Computed values

[DFT-PBEsol] orthorhombic CrNbTaC₃ (No. 44): computed E_gap = 0.0 eV
[HSE06@PBE] paraelectric LiNbO3 (R-3c), at 20 GPa: computed E_gap = 4.7 eV [measured: LiNbO3 (R3c) at ambient pressure: band gap 3.97 eV (optical absorption edge)]